formula, symmetry, case, method, remark, result, observed
Hf2NbO8V, I-4, -, r2SCAN, -, formation energy from the elements -3.26 eV atom⁻¹, -
CrHV, Cm, "(010) face, t_film = 7.2 Å", LDA, doubtful: it includes the strain energy of another functional's geometry, surface energy 3.03 J/m^2, -
Al2Cu, C2/m, -, PET-MAD-S 1.6 (machine-learned potential), -, volume 14.2 Å³ per atom, Al2Cu (I4/mcm): volume 14.96 Å³/atom (diffraction)
In, Im-3m, "(110) surface, 10.8 Å film", PBE+D3, -, DOS near EF (about ±0.2 eV) 0.485 states/eV per atom, -